Calculated properties

We ran r2SCAN on Ta2SrBaO6 (space group P4/mmm, #123) and found that its volume is 13 Å³ per atom. When Rb2MnCl4Br2 (space group I4/mmm) is calculated with rSCAN (remark: doubtful: it includes the strain energy of another functional's geometry), the formation energy is -1.6 eV per atom. When SrAuNiZn (space group R3m) is calculated with PBEsol, the density of states within about 0.2 eV of the Fermi level is 0.578 states/eV per atom, the mean Fermi velocity is 4.745 10⁵ m/s, the shear modulus (Hill average) is 19.26 GPa, the Young's modulus (Hill average) is 52.50 GPa, the elastic constant C11 is 140.5 GPa and the elastic constant C12 is 93.30 GPa. When V4CoTiHf2Ge4 (space group Amm2, #38) (P = 5 GPa) is calculated with PET-OMat-S (machine-learned potential), the volume is 15 Å³ per atom. We ran r2SCAN+SOC on SrLaSi2 (space group Pmc21) and found that its volume is 27 Å³ per atom. When InCaSr2N (space group P4/mmm, #123) is calculated with LAK, the formation energy is -0.6 eV per atom. We ran LDA on Sn2Se3 (space group P-3m1) and found that its lowest optical phonon at the zone centre (negative if imaginary) is 46.03 cm⁻¹. In the lab, KN3 (I4/mcm) shows a volume of 16.62 Å³/atom (diffraction). When KN3 (space group R-3m) is calculated with PBEsol, the volume is 20 Å³ per atom. We ran SOGGA on scheelite-type VYO4 and found that its formation energy is -3.0 eV per atom. When AlLuO3 (space group R3c, #161) is calculated with HSE06, the theoretical smallest direct gap is 7.026 eV. When Cu5Cr (space group Cmmm, #65) is calculated with PBEsol (remark: not the ground state), the longitudinal speed of sound in a polycrystal is 5.148 km/s, the transverse speed of sound in a polycrystal is 2.560 km/s and the elastic Debye temperature is 375.6 K. We ran HSE06 on TiSc2CaO6 (space group R-3, #148) and found that its electron effective mass is 2.97 electron masses.